Compound	Symmetry	Case	Method	Remark	Result	measured
Mg$_{6}$ScZr$_{5}$N$_{12}$	P2/m, No. 10	-	r2SCAN	-	E$_{ads}$(F) from r2SCAN -0.17 eV	-
Y$_{3}$BiO$_{7}$	P-1, No. 2	-	r2SCAN	-	modulus of rigidity 76 GPa; Young's modulus (Y) 195 GPa	-
La$_{3}$GeSe$_{2}$	Immm, No. 71	-	r2SCAN	-	B$_{0}$ 66 GPa	-
Ag$_{2}$Cd$_{7}$S$_{8}$(100) slab	I-4m2, No. 119	-	r2SCAN+rVV10	-	ionisation energy 5.9 eV	-
Sb$_{3}$NF$_{6}$	R3, No. 146	-	r2SCAN+rVV10	-	ρ$_{calc}$ 4.44 g cm⁻³; energy above the lowest-energy combination of other phases 85 meV per atom; cohesion energy 3.75 eV per atom	-
Ag$_{15}$Cd$_{4}$O$_{20}$(0001) slab	R3, No. 146	-	r2SCAN	-	γ$_{surf}$ 0.8 J m⁻²	-
Ba$_{4}$HfTi$_{3}$O$_{12}$(310) slab	I4mm, No. 107	-	HSE06, as a correction to r2SCAN+rVV10	from the mean of two faces 0.7 eV apart; a learned potential puts a cut that couldn't be used 0.15 J/m² lower; the crystal distorts in a learned potential	ionisation energy (IE) of the most stable crystal face calculated with HSE06 6.25 eV; E$_{vac}$ − E$_{C}$ (HSE06) 2.64 eV	-
RbHf$_{3}$TiN$_{5}$	P3m1, No. 156	-	r2SCAN	-	modulus of rigidity 94 GPa; Young's modulus (Y) 237 GPa	-
MgMn$_{3}$Mo$_{4}$O$_{16}$	C2/m, No. 12	-	r2SCAN+U	-	average volume per atom 14 Å3/atom	-
pyrite-type CuS$_{2}$(511) slab	-	-	r2SCAN	-	γ$_{surf}$ 0.4 J m⁻²	-
CaZr$_{6}$C$_{2}$	P-3m1, No. 164	-	r2SCAN	-	ρ$_{calc}$ 5.47 g cm⁻³; energy above the lowest-energy combination of other phases 90 meV per atom; cohesion energy 6.12 eV per atom; total density of states (TDOS) at E$_{F}$ 0.59 per eV per atom	-
Ba$_{4}$RuZn	R-3m, No. 166	-	r2SCAN	-	formation energy per atom 0.1 eV per atom	-
Hf2ZrGeO8	I-42m	-	r2SCAN	-	ρ$_{calc}$ 8.26 g cm⁻³; energy above the lowest-energy combination of other phases 11 meV per atom; cohesion energy 7.04 eV per atom	-
MgPt$_{2}$Si(10-16) slab	P6$_{3}$/mmc, No. 194	-	r2SCAN	-	γ$_{surf}$ 1.4 J m⁻²	-
Sc$_{7}$AlO$_{12}$	R-3, No. 148	-	HSE06	-	formation energy per atom -3.7 eV per atom	-
Bi4O7	P-1	-	r2SCAN+rVV10	-	B$_{0}$ 91 GPa	bulk modulus 101 GPa (synchrotron powder XRD in a diamond anvil cell)
Ba$_{2}$LaYPd$_{4}$	Pmm2, No. 25	-	r2SCAN	-	modulus of rigidity 16 GPa; Young's modulus (Y) 41 GPa	-
Bi$_{2}$O$_{3}$(SeO$_{4}$)	P2$_{1}$/c, No. 14	-	HSE06	-	calculated direct band gap 1.99 eV; calculated fundamental gap including spin–orbit effects 1.99 eV	-
ScCu$_{14}$Al	Amm2, No. 38	-	r2SCAN	-	B$_{0}$ 144 GPa	-
CsTlCaSi$_{4}$O$_{10}$	P-1, No. 2	-	r2SCAN+rVV10	-	calculated band gap 4.4 eV	-
Zr$_{5}$C$_{4}$O	R-3m, No. 166	-	r2SCAN	-	average volume per atom 13 Å3/atom	-
Ti$_{4}$CoBe$_{3}$(01-18) slab	R-3m, No. 166	-	r2SCAN	-	E$_{vac}$ − E$_{F}$ 4.1 eV	-
Ag$_{5}$Bi$_{4}$Se$_{4}$S$_{5}$	I4/mmm, No. 139	-	r2SCAN+rVV10	-	average volume per atom 23 Å3/atom	-
La$_{4}$Bi$_{2}$O$_{9}$(110) slab	P1, No. 1	-	r2SCAN	-	γ$_{surf}$ 0.6 J m⁻²	-
MgB12C2	C2/c	-	r2SCAN	-	formation energy per atom -0.2 eV per atom	-
K2ZnSe2	Ibam	-	r2SCAN+rVV10	-	average volume per atom 29 Å3/atom	-
Na2PaTaO6	P21/c	-	HSEsol	-	calculated band gap 5.1 eV	-
RbSeS	P-1, No. 2	-	r2SCAN+rVV10	-	formation energy per atom -0.8 eV per atom	-
NaCuO2	Cmcm	(021) surface	r2SCAN+U	-	ionisation energy 5.6 eV	-
Ti$_{3}$WC$_{4}$	P6$_{3}$mc, No. 186	-	r2SCAN	-	formation energy per atom -0.8 eV per atom	-
B3AsO6	P212121	-	r2SCAN+rVV10	with most of the surface rearranged	weighted surface energy of the Wulff shape 0.36 J m⁻²; relative area of the most exposed facet family in the Wulff construction 38 %; Wulff shape flatness 1.57; sphericity of the Wulff shape 0.84; formation energy of a 5-nanometer particle -2.164 eV per atom	-
AlVO$_{4}$	C2/m, No. 12	Cu$_\text{i}$ center	r2SCAN	-	excess volume of the cell with one added Cu atom over the pristine cell -0.1 Å3; net spin moment change of the simulation cell after inserting one copper atom 1 μB	-